First-principles data

| formula | space group | case | theory | remark | result | measured |
|---|---|---|---|---|---|---|
| NaAg₄Br₅ | I4/mmm | (001) biaxial strain, ε = -0.8% | HSE06 hybrid DFT | without LO-TO splitting | highest zone-center phonon frequency 164 cm-1 | - |
| Li₂SrPbAs₂ | P3̄m1 | - | SevenNet-l3i5 (machine-learned potential) | without LO-TO splitting | highest zone-center phonon frequency 310 cm-1 | - |
| ZrSSe | P2₁/m | - | PBE0 | doubtful: it includes the strain energy of another functional's geometry | energy relative to the P3m1 structure -0.65 meV/atom | - |
| CuAl₃N₂S₂ | P4̄m2 | - | MACE-MPA-0 (machine-learned potential) | - | volume 14.3 Å³/atom | - |
| HgMg3Se3Te | P3m1 | +2.4% biaxial strain in the (11-20) plane | r2SCAN meta-GGA | - | volume 29.3 Å³/atom | - |
| ZnMoO4 | P2/c | -1.5% uniaxial strain along [001] | LC-ωPBE | - | theoretical band gap 9.24 eV | ZnMoO4 (P2/c): optical gap 3.17 eV (at an unstated temperature, by optical absorption, on a powder of microcrystals) |
| NaCdBi | F4̄3m | - | HSE06 hybrid DFT | - | formation energy -0.28 eV/atom | - |
| CdSe | P4₂/mnm | - | r2SCAN meta-GGA | - | density 5.240 g/cm³; mean distance to the nearest neighbour 2.630 Å; lattice constant a 7.449 Å; lattice constant c 4.373 Å; mean distance from the Cd site to its 4 nearest neighbours 2.661 Å | CdSe (P63mc): density 5.66 g/cm³ |
| HfVI₆ | C2/m | (0001) biaxial strain, ε = +1.5% | r²SCAN+D3(BJ) | - | longest distance from Hf to its first shell of neighbours 2.843 Å; strain normal to the (0001) plane -0.188 % | - |
| GaSi₂Ge | R3m | - | DFT (PBEsol) | - | density of states within about 0.2 eV of the Fermi level 0.380 states/eV per atom; mean Fermi velocity 10.42 10⁵ m/s; shear modulus (Hill average) 21.39 GPa; Young's modulus (Hill average) 58.84 GPa; elastic constant C11 108.9 GPa; elastic constant C12 54.11 GPa | - |
| MgS | P4₂/mnm | (110) biaxial strain, ε = -2% | r2SCAN meta-GGA | without LO-TO splitting | highest zone-center phonon frequency 389 cm-1 | unstrained MgS (Fm-3m): highest zone-centre phonon 240 cm⁻¹ (infrared spectroscopy) |
| weberite-type La3TaO7 | Cmcm | +1% uniaxial strain along [100] | GW (G0W0 from r²SCAN) | - | theoretical band gap 5.39 eV | unstrained La3TaO7 (orthorhombic weberite, Cmcm): band gap 4.6 eV |